DFT results

crystal & space group & case & functional & remark & result & observed \\
\hline
BST50 & Amm2 & - & DFT (PBEsol) & - & calculated energy band gap 1.96 eV & Ba0.5Sr0.5TiO3 (alloy, Pm-3m): optical gap = 3.2 eV (film, spin-coated at 8000 rpm on Si, annealed at 850 C, Tauc plot from reflectance) \\
MgZn₂O₃ & P6₃mc & - & rigid-ion Morse (force field) & - & energy difference ΔE with respect to the P3m1 arrangement having 17% dissimilar-atom pairs -0.164 meV atom⁻¹ & - \\
fcc titanium & - & - & PET-OMat-S (machine-learned potential) & - & mean atomic volume 17.2 Å³ per atom & Ti (P63/mmc): volume = 17.66 Å³/atom (diffraction) \\
SnSiO₄ & P3̄m1 & - & r2SCAN meta-GGA & doubtful & hole conductivity effective mass (directional harmonic mean) 2.347 mₑ & - \\
Ba2ZrTiO6 & P4/mmm & +4.5% uniaxial strain along [001] & DFT (PBEsol) & doubtful & CBM effective mass 0.66 mₑ & - \\
KYSi₂O₆ & I4̄2m & - & PBE+U & - & calculated energy band gap 3.64 eV & - \\
NaSrV₂O₆ & P4/mmm & - & PBE+U & - & mean atomic volume 11.3 Å³ per atom & - \\
Co4GeSi3 & R3 & +1% uniaxial strain along [11-20] & r2SCAN meta-GGA & - & cell parameter a 6.257 Å; cell length c 7.692 Å; crystallographic density D_x 7.452 g/cc; average nearest-neighbor distance 2.309 Å; shortest Ge–neighbor distance in the first coordination shell 2.339 Å; longest Ge–neighbour distance in the first coordination sphere 2.781 Å & - \\